Simulation summary

ordered MgTe0.25Se0.75 (No. 160), (11-20) surface; r2SCAN+rVV10; valence band maximum below the vacuum level 5.91 eV
Ba12Si3O5 (No. 230); r2SCAN+rVV10; formation energy -1.53 eV atom⁻¹
ordered In0.875Al0.125P (No. 216), (311) surface; r2SCAN+rVV10; E_surf 1.07 J/m²
MgIr2 (P63/mmc), (10-12) surface; the study of adsorption in BEEF-vdW (on RPBE's structures); Bayesian error estimate σ for the adsorption energy of oxygen (BEEF-vdW) 0.28 eV; Bayesian error estimate for the CO adsorption energy (BEEF-vdW) 0.12 eV; Bayesian error estimate (BEEF-vdW) for the difference in oxygen and CO adsorption energies 0.33 eV
ScRh3Ga2 (No. 65); RPBE (remark: +1.33 eV on another face); RPBE ΔΔE_ads (O − CO) 1.983 eV
Th5Pb3 (P63/mcm); r²SCAN; formation energy -0.39 eV atom⁻¹
Gd3AlO6 (Cmc21); an estimate of Ce³⁺'s light (PBEsol ΔSCF and a learned potential's force constants, scaled to measurement); estimated Eem (Ce³⁺, 5d→4f) 2.74 eV
ordered Sc0.5Al0.5N (No. 186), (11-20) surface; r2SCAN+rVV10; valence band maximum below the vacuum level 5.07 eV
Ta4In (No. 12); r²SCAN; calculated density 14.92 g/cm3; ΔE vs. competing phases 53 meV per atom; crystal binding energy relative to isolated atoms 6.80 eV atom⁻¹; density of states at the Fermi level 0.88 per eV per atom
fluorite-type CoSi2 (No. 225), (111) surface, non-spin-polarized; r²SCAN; work function φ 5.24 eV [measured: CoSi2 (Fm-3m): work function = 4.4 eV (approximate mid-value of reported values)]
Tb2FeSi2 (No. 12); r²SCAN; formation energy -0.70 eV atom⁻¹
HgSb2 (No. 164), Cl_i center; r2SCAN+rVV10; change in total magnetization of the cell upon insertion of one Cl atom 0.00 μ_B
Sc2InN (No. 194), (10-10) surface; r2SCAN+rVV10; work function φ 3.55 eV
ordered Hf0.25Ti0.75N (No. 221); r²SCAN; formation energy -1.91 eV atom⁻¹
monoclinic ZrO2 (No. 14), Pd_Zr center; r2SCAN, against HSE06's band edges; deepest defect transition level, from the nearer of the VBM and CBM 2.51 eV
Y6Cu2Ag (No. 71); r2SCAN+rVV10; cell volume per atom 25.5 Å³ per atom